With DFT (PBE), we obtain for the (11-20) surface of Be2Co4GaGe in R-3m (5.8 Å film) a work function of 4.6 eV.
With r2SCAN meta-GGA, we obtain for the (110) face of tetragonal intermetallic Al2MnCu in #123 (7.9 Å thin film) a work function of 4.7 eV.
With DFT (PBE), we obtain for a (110) slab of indium antimonide InSb (thickness ≈ 9 Å, N substituted for the outermost Sb) a work function of 4.5 eV.
Calculations on the (110) face of tetragonal Zr2CN in #123 (6.9 Å thin film) with r2SCAN+SOC yield a work function of 2.8 eV.
Calculations on the (100) face of orthorhombic lithium yttrium aluminum silicide LiYAlSi2 in #44 (6.0 Å thin film) with DFT (PBEsol) yield a work function of 3.9 eV.
Calculations on the (100) face of tetragonal lithium iron phosphide LiFeP in #129 (9.1 Å thin film) with DFT (PBE) (remark: doubtful) yield a work function of 4.2 eV.
Calculations on the (0001) face of hexagonal close-packed Na (15.5 Å thin film) with r2SCAN+D3(BJ) yield a work function of 2.9 eV. In experiments on Na (bcc, Im-3m), the work function is 2.75 eV.
Calculations on the (001) face of monoclinic CoNiGeSi in #4 (4.6 Å thin film) with DFT-LDA yield a work function of 4.7 eV.
Calculations on the (110) face of cubic intermetallic Ni2AuSn in #225 (6.5 Å thin film) with DFT (PBEsol) yield a work function of 4.9 eV.
With PBE+D3(BJ), we obtain for a two-dimensional crystal of rhombohedral bismuth niobium carbide BiNbC2 in #160 (2 layers thick) (remark: doubtful: the k-points may have missed a band edge, or a crossing of bands) a work function of 5.7 eV.
With DFT (PBEsol), we obtain for the (11-20) face of trigonal intermetallic CoAl2 in #164 (5.5 Å thin film) a work function of 4.3 eV.
With optB88-vdW, we obtain for the (100) face of orthorhombic platinum nickel germanide PtNiGe2 in #31 (3.7 Å thin film) a work function of 5.1 eV.
With DFT (PBEsol), we obtain for the (110) surface of HfBiZn in P4/mmm (9.1 Å film) (remark: doubtful: the cells may differ in a second way, such as a distortion that only some of them made, so their differences needn't come from the stated change) a work function of 4.2 eV.
Calculations on a neutral Se monovacancy in a sheet of niobium selenide NbSe2 (supercell of 36 atoms) with DFT (PBEsol) yield a work function of 5.4 eV.
Calculations on a two-dimensional crystal of rhombohedral C in #166 (2 layers thick) with LAK (remark: doubtful) yield a work function of 4.2 eV. Experiment gives C (graphene, P63/mmc) a work function of 4.31 eV (monolayer, film, 300 K, scanning Kelvin probe microscopy with gold-calibrated tip).
Calculations on the (11-20) face of rhombohedral platinum cobalt oxide PtCoO2 in #166 (4.2 Å thin film) with PBE+U yield a work function of 4.5 eV.
With DFT-LDA, we obtain for the (010) face of cubic PdSe2 (9.4 Å thin film) a work function of 5.1 eV. Measurements on PdSe2 (puckered pentagonal layered, Pbca) find a work function of 4.88 eV (film, 20 layers, Kelvin probe force microscopy).
Calculations on Au substituting for Ge in a sheet of GeBiSbTe4 (1 in 4) with DFT-LDA (remark: doubtful) yield a work function of 5.3 eV.
With DFT (PBEsol), we obtain for the (11-20) face of hexagonal Co2PBr in #187 (6.5 Å thin film) a work function of 4.8 eV.
With r2SCAN meta-GGA, we obtain for the (110) face of bcc Fe in #229 (7.9 Å thin film) a work function of 5.0 eV. Experiment gives it a work function of 5.05 eV (bcc, single crystal, (110) face).
Calculations on the (001) surface of B20 RuGe in P213 (9.7 Å film) with BLYP yield a work function of 4.3 eV.
Calculations on the (010) surface of AgCuAl2 in Cm (4.4 Å film) with DFT (PBE) yield a work function of 4.2 eV.
With DFT (PBEsol), we obtain for the (100) face of tetragonal hafnium vanadium nickel silicide HfVNiSi2 in #119 (3.7 Å thin film) a work function of 4.0 eV.
With DFT (PBE), we obtain for the (11-20) face of 1T-PtTe2 (6.1 Å thin film) a work function of 5.0 eV. When PtTe2 (1T, P-3m1) is measured, the work function is 4.65 eV (single crystal, (001) face, ultraviolet photoelectron spectroscopy).
Calculations on a (001) film of CoSi (about 9 Å thick, with Ru for the outermost Co) with DFT (PBEsol) yield a work function of 4.5 eV.
Calculations on the (010) face of orthorhombic titanium niobium oxide TiNbO4 in #65 (10.0 Å thin film) with DFT-LDA yield a work function of 4.4 eV.
With SCAN, we obtain for a sheet of ReSSe (remark: doubtful) a work function of 4.2 eV.
Calculations on a two-dimensional crystal of tetragonal iron selenide FeSe in #129 (layer number N = 1) with DFT-LDA (remark: doubtful) yield a work function of 4.6 eV. When FeSe (P4/nmm) is measured, the work function is 5.05 eV (on the (001) face, by laser photoemission, on a cleaved crystal).
With DFT (PBE), we obtain for the (101) face of tetragonal nickel boride Ni2B in #140 (6.5 Å thin film) a work function of 4.9 eV.
Calculations on the (100) face of orthorhombic nickel indium antimonide Ni2InSb in #31 (5.8 Å thin film) with DFT (PBEsol) yield a work function of 4.6 eV.
With DFT (PBEsol), we obtain for the (110) surface of Hf2TiC3 in I4/mmm (9.1 Å film) a work function of 4.2 eV.
With WC, we obtain for a (001) slab of intermetallic TiAu2 (thickness ≈ 13 Å, Hg substituted for the outermost Au) a work function of 4.6 eV.